compound; space group; case; theory; remark; result; measured
tetragonal Na₂InGaS₄; I4̄; -; optB88-vdW; -; effective mass of electrons 0.28 m₀; -
hexagonal Ga₂Sb; P6₃/mmc; +1.2% uniaxial strain along [0001]; MVS; -; near-Fermi-level density of states (DOS, window half-width ≈ 0.2 eV) 0.339 states/eV per atom; -
rhombohedral CdCo₃O₄; R3m; -; PET-OMat-S (machine-learned potential); not the ground state; volume 13 Å3/atom; -
orthorhombic SrScAgS₃; Cmcm; -; MACE-MPA-0+D3(BJ) (machine-learned potential); -; formation enthalpy -1.6 eV per atom; -
Ta3V2W; Cmmm; -; DFT-PBEsol; without LO-TO splitting; highest optical phonon frequency at Γ 242 cm^-1; -
solid hydrogen peroxide (HO); P41212; at 4 GPa; vdW-DF-cx; without LO-TO splitting; highest optical phonon frequency at Γ 2721 cm^-1; -
rhombohedral In₆AlN₇; R3m; -; DFT-PBEsol; -; volume 15 Å3/atom; -
rhombohedral Al₈P₇As; R3m; -; PET-OMAD-S (machine-learned potential); without LO-TO splitting; highest optical phonon frequency at Γ 464 cm^-1; -
ilmenite-type MnNiO₃; -; -; DFT (LDA); doubtful: it includes the strain energy of another functional's geometry; formation enthalpy -1.6 eV per atom; -
vacancy-ordered double perovskite Cs₂TeCl₆; Fm3̄m; -; WC; -; volume 32 Å3/atom; volume = 31.69 Å³/atom (diffraction)
rock-salt GaN; Fm3̄m; +3% biaxial strain in the (110) plane; r2SCAN+D4; -; volume 10 Å3/atom; unstrained GaN (P63mc): volume = 11.52 Å³/atom (diffraction)
rhombohedral Ba₄MgTe₅; R3̄m; -; DFT-PBEsol; -; effective mass of electrons 0.36 m₀; -
tetragonal W₃Ge; P4/mmm; on the lattice of V3Ge; optPBE-vdW; -; "near-Fermi-level density of states (DOS, window half-width ≈ 0.2 eV) 0.673 states/eV per atom; average Fermi velocity 5.309 10⁵ m/s"; -
tetragonal NbRuSi; I4mm; -; DFT-r2SCAN; -; "mass per unit volume 8.550 g/cm³; ⟨d_NN⟩ 2.539 angstrom; a 2.922 angstrom; unit-cell edge length c 10.10 angstrom; average nearest-neighbor distance at the 14-coordinate Nb site 2.887 angstrom"; -
tetragonal Mg₃Zn₂O₅; I4/mmm; +5.4% shear strain between [001] and [100]; DFT (LDA); -; "strain energy E_s 10.54 meV per atom; shearing stress 6.784 GPa"; -
trigonal Hg₄Zn₂S₃Se₃; P3m1; -0.75% biaxial strain in the (0001) plane; PET-OMAD-S (machine-learned potential); without LO-TO splitting; highest optical phonon frequency at Γ 315 cm^-1; -
monoclinic Sr₂GeO₄; P2₁/m; -; rigid-ion Morse (force field); -; volume 17 Å3/atom; -
cubic SiAsN; P2₁3; -; DFT-r2SCAN; -; calculated band gap 1.3 eV; -
CsCaAs; P4/nmm; -; DFT-r2SCAN; doubtful; m_h* (harmonic average over directions) 1.284 m₀; -
trigonal Nb₄TaMo; P3̄m1; -; DFT-r2SCAN; -; "phonon-limited basal-plane resistivity at 300 K 20.72 μΩ-cm; e-ph resistivity at 300 K (I ∥ c) 20.71 μΩ-cm; λ_e-ph 1.030; mean free path l_e of conduction electrons at 300 K 3.240 nm"; -
SrPb2Te3; P-3m1; -; DFT-r2SCAN; -; m_h* (harmonic average over directions) 0.266 m₀; -
tetragonal AuLiCuPSe₄; I4̄; +1.5% uniaxial strain along [001]; DFT-PBEsol; -; volume 22 Å3/atom; -
cubic Pd₇Te; Fm3̄m; -; DFT (LDA); -; near-Fermi-level density of states (DOS, window half-width ≈ 0.2 eV) 1.331 states/eV per atom; -
rhombohedral Cd₄MgS₄Se; R3m; +2.4% biaxial strain in the (11-20) plane; PBEsol+D3; -; volume 25 Å3/atom; -
chalcopyrite MgSiP₂; -; -; MS0; -; volume 21 Å3/atom; volume = 20.65 Å³/atom (diffraction)
orthorhombic Ti₂C; Cmcm; -; DFT-r2SCAN; -; "near-Fermi-level density of states (DOS, window half-width ≈ 0.2 eV) 0.463 states/eV per atom; isotropically averaged Drude plasma energy 3.210 eV; product of resistivity and electron mean free path, averaged over directions 17.68 10⁻¹⁶ Ω m²"; -
TlNO3; R3m; -; DFT-HSE06; -; calculated band gap 4.4 eV; -
orthorhombic NbAuLi; Cmme; at 12 GPa; DFT-r2SCAN; -; "a 3.953 angstrom; b 3.949 angstrom; unit-cell edge length c 11.15 angstrom; mass per unit volume 11.32 g/cm³; ⟨d_NN⟩ 2.604 angstrom; minimum first-shell distance around Nb 2.794 angstrom"; -
orthorhombic La₃In₂; Immm; -; PET-OMAD-S (machine-learned potential); -; formation enthalpy -0.5 eV per atom; -
monoclinic Tl₂HfBr₆; C2/m; -; DFT-r2SCAN; -; "a 12.88 angstrom; b 7.466 angstrom; unit-cell edge length c 7.674 angstrom; mass per unit volume 5.934 g/cm³; ⟨d_NN⟩ 2.782 angstrom; cell angle beta (conventional cell) 126.0 deg"; -
monoclinic GdGeO; C2/m; -; DFT-HSE06; -; volume 18 Å3/atom; -
LaPtP; I41md; -; DFT-r2SCAN; -; "mass per unit volume 9.519 g/cm³; ⟨d_NN⟩ 2.663 angstrom; a 4.180 angstrom; unit-cell edge length c 14.57 angstrom; average nearest-neighbor distance at the 3-coordinate Pt site 2.421 angstrom"; -